DFT results

[DFT-HSE06] Nb6C2N in P312, trigonal: compression modulus = 273 GPa
[DFT-HSE06] SrCdO2 in P4/mmm, tetragonal: calculated minimum direct band gap = 1.856 eV
[DFT-HSE06] Zr3Ag3Cu2 in P-62m, hexagonal: calculated band gap E_g = 0.00 eV
[WC] MgTe in F-43m, cubic: calculated band gap E_g = 2.43 eV; vs measured: band gap 3.6 eV
[DFT-r2SCAN] B7P2As3Sb2 in R3m, rhombohedral, +2.4% isotropic strain within the (11-20) plane (remark: without LO-TO splitting): highest optical phonon frequency at Γ = 730 cm^-1
[r2SCAN+D3(BJ)] CsRbIn2O2 in Cm, monoclinic: calculated minimum direct band gap = 1.646 eV
[WC] ZrTa3Ge2 in Fmm2, orthorhombic: density of states N(E) averaged over approximately E_F ± 0.2 eV = 0.579 states/eV per atom
[DFT-HSE06] Sc3CoNiPt in I4/mmm: density of states N(E) averaged over approximately E_F ± 0.4 eV = 0.392 states/eV per atom, spin polarisation near the Fermi level = 28.65 %, largest single-site spin moment (m_max) = 1.646 μ_B
[DFT-HSE06] BaPtGa in P6_3/mmc, hexagonal: calculated band gap E_g = 0.00 eV
[PET-OMAD-S (machine-learned potential)] SrCuSn in P6_3/mmc, hexagonal: formation energy = -0.39 eV/atom
[r2SCAN+D3(BJ)] CsScTe2 in P6_3/mmc, hexagonal: static dielectric constant κ = 13.5
[DFT-HSE06] In2Si2O7 in Fd-3m, cubic: formation energy = -2.22 eV/atom
[CHGNet 0.3.0 (machine-learned potential)] CuSnF6 in P-1, -4.5% uniaxial strain along [010]: average volume per atom = 13.7 A^3/atom; vs measured: unstrained CuSnF6 (P-1): volume 13.44 Å³/atom (diffraction)
[AM05] Li4AuCl3 in Pm-3m, cubic: average volume per atom = 17.8 A^3/atom
[DFT-HSE06] CV2 in P-3m1, trigonal, uniaxial strain ∥ [0001]: +3%, transverse dimensions constant: calculated band gap E_g = 0.00 eV; vs measured: unstrained VC0.5 (alloy, orthorhombic, Pbcn): band gap 0 eV (a metal, no gap)
[DFT-PBEsol] SrPtSO6 in P312, trigonal: C13 = 63.74 GPa, C33 = 142.3 GPa, C44 = 44.99 GPa, Poisson's ratio from the Hill-averaged bulk and shear moduli = 0.311, longitudinal sound speed in the polycrystalline material = 5.655 km/s, transverse elastic wave velocity in the polycrystal = 2.960 km/s
[MACE-MPA-0 (machine-learned potential)] TiAs in P-6m2, hexagonal, -3% isotropic strain within the (0001) plane: total energy per atom referenced to zero strain = 10.32 meV atom⁻¹, average in-plane stress (σ_xx + σ_yy)/2 (tensile > 0) = -3.338 GPa
[DFT-r2SCAN] NaP3 in I4/mcm, tetragonal (remark: doubtful): average high-frequency dielectric constant = 8.018, static refractive index n(0) averaged over directions = 2.832
[DFT-PBEsol] Li3Tl2Br5 in C2/m, monoclinic, +0.5% isotropic strain within the (001) plane: static dielectric constant κ = 15.1
[DFT-PBEsol] CuAsO4 in I-4, tetragonal (remark: doubtful: two programs disagree under PBEsol): formation energy = -0.82 eV/atom
[r2SCAN+D3(BJ)] orthorhombic SiSe2 in Ibam, at 0.5 GPa: average volume per atom = 27.0 A^3/atom; vs measured: SiSe2 (Ibam) at ambient pressure: volume 28.25 Å³/atom (diffraction)
[DFT-PBEsol] CuBTe2 in I-42d: D_calc = 6.464 g cm⁻³, mean NN distance = 2.346 Å, lattice constant a = 5.631 Å, lattice parameter c = 10.68 Å, ⟨d⟩ from the Te site to its 2 NNs = 2.290 Å
[r2SCAN+D3(BJ)-ATM] RbLiBr2 in Immm (remark: without LO-TO splitting): highest optical phonon frequency at Γ = 380 cm^-1
[DFT-PBEsol] SrGeP2 in I-42d, tetragonal: average volume per atom = 23.5 A^3/atom